Computed values

Crystal, Symmetry, Case, Theory, Remark, Result, measured
CN₃Ti₄, "R-3m, rhombohedral", -, linear response in LDA, -, largest Stoner factor 0.40, -
Ca₂O₃Sr, "P-3m1, trigonal", -, r2SCAN meta-GGA, -, magnetic moment 0.0 μB per atom, -
zinc-blende GaP, F-43m, temperature: 300, Boltzmann equation in r²SCAN, -, "mean lattice thermal conductivity in r2SCAN at 300 K 102.2 W/(m K); lattice thermal conductivity in its worst direction at 300 K by the Boltzmann equation in r2SCAN 102.16 W/(m K); ratio of the best direction's lattice thermal conductivity to the worst's at 300 K by the Boltzmann equation in r2SCAN 1.00; mean width of the phonons, as a share of their frequency, at 300 K by the Boltzmann equation in r2SCAN 0.59 %; share of the lattice thermal conductivity that is tunnelling between modes at 300 K by the Boltzmann equation in r2SCAN 0.40 %", "thermal conductivity 0.77 W/(cm K) (cubic, 300 K)"
Cu₂LaO₄, "C2/c, monoclinic", -, r²SCAN+U, -, formation energy -1.9 eV per atom, -
Ga₂S₃, "R-3m, rhombohedral", (01-15) face, r²SCAN+rVV10, perhaps lowered by a distortion, surface energy 0.3 J/m², -
LaMgO₆SrTa, "P2₁, monoclinic", (011) face, r2SCAN meta-GGA, -, surface energy 1.4 J/m², -
hemimorphite (Zn₄Si₂O₇(OH)₂·H₂O), -, -, r²SCAN+rVV10, -, magnetic moment 0.0 μB per atom, -
Nb₂S, "P4/nmm, tetragonal", -, r2SCAN meta-GGA, -, magnetic moment 0.0 μB per atom, -
defect chalcopyrite Al₂CdTe₄, "I-4, tetragonal", -, HSEsol, -, magnetic moment 0.0 μB per atom, -
ilmenite MgO₃Ti, -, -, r²SCANh, -, calculated band gap 5.0 eV, band gap 3.7 eV (298 K)
P₃Rh₆ScSi, "P-6, hexagonal", -, DFT (PBEsol), -, phonon-limited resistivity at 300 K along the best direction 101.01 μΩ cm; ratio of the highest to the lowest resistivity by direction 1.04; phonon-limited resistivity at 77 K by Ziman's formula 16.12 μΩ cm; rise of the phonon-limited resistivity with temperature at 300 K 0.370 % per K; Drude lifetime of the electrons at 300 K 7.4 fs; plasma energy in PBEsol 2.52 eV, -
O₆Pt₃Zn, "Cmmm, orthorhombic", -, Boltzmann equation in r²SCAN, -, "share of the lattice thermal conductivity that is tunnelling between modes at 300 K by the Boltzmann equation in r2SCAN 1.00 %; ratio of the best direction's lattice thermal conductivity to the worst's at 300 K by the Boltzmann equation in r2SCAN 1.63; lattice thermal conductivity in its worst direction at 300 K by the Boltzmann equation in r2SCAN 16.79 W/(m K); mean width of the phonons, as a share of their frequency, at 300 K by the Boltzmann equation in r2SCAN 1.09 %; mean lattice thermal conductivity in r2SCAN at 300 K 21.9 W/(m K)", -
O₈Sc₂V₃, "C2, monoclinic", (100) face, r2SCAN meta-GGA, -, surface energy 0.9 J/m², -
Mg4CdTe5, I-4, -, HSE06 hybrid DFT, -, volume 34 Å³ per atom, -
Ca₅Ge₃, "I4/mcm, tetragonal", "wavelength: 225, thickness: 10", r2SCAN meta-GGA, -, reflectance at 225 nm 39 %; plasmonic quality −ε1/ε2 at 225 nm 0.33; lightness L* 76; redness a* -8; yellowness b* -3; chroma C* 9, -
AlMgO₄Sc, "R3m, rhombohedral", -, Boltzmann equation in r²SCAN, -, "share of the lattice thermal conductivity that is tunnelling between modes at 300 K by the Boltzmann equation in r2SCAN 1.48 %; ratio of the best direction's lattice thermal conductivity to the worst's at 300 K by the Boltzmann equation in r2SCAN 1.47; lattice thermal conductivity in its worst direction at 300 K by the Boltzmann equation in r2SCAN 17.70 W/(m K); mean width of the phonons, as a share of their frequency, at 300 K by the Boltzmann equation in r2SCAN 1.43 %; mean lattice thermal conductivity at 300 K by the Boltzmann equation in r2SCAN 23.29 W/(m K); mean lattice thermal conductivity in r2SCAN at 300 K in grains of 20 nm 7.63 W/(m K)", "AlMgO4Sc (R-3m): thermal conductivity 6.2 W/(m K) (295 K, dc heated bar)"
AlNiTa, "Amm2, orthorhombic", (013) face, r2SCAN meta-GGA, -, surface energy 2.5 J/m², -
Cu₂S₂SiTe₂Zn, "C2, monoclinic", -, r²SCAN+rVV10, -, density 5.19 g/cm³; energy above competing phases 51 meV/atom; cohesive energy 3.63 eV/atom, -
K2Sr2Si2O7, P-31m, -, "MPB, on r²SCAN with the gap of HSE06", -, shortest wavelength at which a waveguide's dispersion is anomalous 638 nm, -
Fe₃Ge, "Fm-3m, cubic", -, "phonons alone in PBEsol, with the spins held in order, at 300 K", -, phonon-limited mean free path of electrons at 300 K 14.9 nm; phonon-limited resistivity at 300 K 11.14 μΩ cm, -
Be₅Se₂Te₃, "C2, monoclinic", temperature: 300, r2SCAN meta-GGA, -, lattice thermal conductivity in its best direction at 300 K by the Boltzmann equation in r2SCAN 37.69 W/(m K); mean lattice thermal conductivity with one isotope of each element at 300 K by the Boltzmann equation in r2SCAN 50.14 W/(m K); share of the heat-carrying phonons' scattering that is by four-phonon collisions at 300 K by the Boltzmann equation in r2SCAN 5.4 %; free path beyond which half of the heat is carried at 300 K by the Boltzmann equation in r2SCAN 187.8 nm; lattice thermal conductivity along a at 300 K by the Boltzmann equation in r2SCAN 34.76 W/(m K); lattice thermal conductivity along b at 300 K by the Boltzmann equation in r2SCAN 33.80 W/(m K), -
Al4SiO8, P-1, "element: O, site: O13", the Bethe-Salpeter equation for an X-ray absorption spectrum (on r²SCAN's bands), at one of O's 24 sites, cross-section at the first peak of the O K edge by the Bethe-Salpeter equation 1.98 Mb, -
Ag₂In₅Na, "Immm, orthorhombic", -, r2SCAN meta-GGA, -, density 6.77 g/cm³; energy above competing phases 47 meV/atom; cohesive energy 2.43 eV/atom; states at Fermi level 0.31 per eV per atom, -
Al₂BiS₄, "P4/nnc, tetragonal", -, "strained cells' levels (r²SCAN, without spin-orbit coupling)", -, electrons' deformation potential 1.0 eV, -
CdP₄, "P2₁/c, monoclinic", -, r2SCAN meta-GGA, -, formation energy -0.1 eV per atom, -
spinel Al₂CdO₄, "Fd-3m, cubic", -, r2SCAN meta-GGA, -, electron-phonon coupling λ with 0.05 electrons per atom in r2SCAN 0.235; logarithmic mean energy of the phonons that couple with 0.05 electrons per atom in r2SCAN 36.6 meV; superconducting temperature by anisotropic theory with 0.05 electrons per atom in r2SCAN 0.0 K; superconducting temperature with 0.05 electrons per atom in r2SCAN 0.0 K, -
C₅Ti₄W, "I4/m, tetragonal", -, r2SCAN meta-GGA, -, bulk modulus 292 GPa, -
CdCuGaS₃, "C222₁, orthorhombic", (101) face, r2SCAN meta-GGA, -, ionization energy 5.5 eV, -
AsCl₂F, "Pnma, orthorhombic", -, HSE06 hybrid DFT, -, calculated least direct gap 5.48 eV, -
Li₂MnPt₉, "P4/mmm, tetragonal", -, r2SCAN meta-GGA, -, volume 15 Å³ per atom, -
Te₃Y₂, "Fddd, orthorhombic", -, r2SCAN meta-GGA, -, density 5.26 g/cm³; energy above competing phases -97 meV/atom; cohesive energy 4.71 eV/atom, -
O₄PbSr₂, "Cmce, orthorhombic", "gap: HSE06, wavelength: 589, thickness: 500", r²SCAN with independent particles and HSE06's gap, -, spread of the onset of absorption between polarisations 0.18 eV; absorption coefficient at 589 nm 0.00 per μm; limiting solar efficiency of a film 500 nm thick 2.3 %; electronic permittivity by independent particles 4.06, -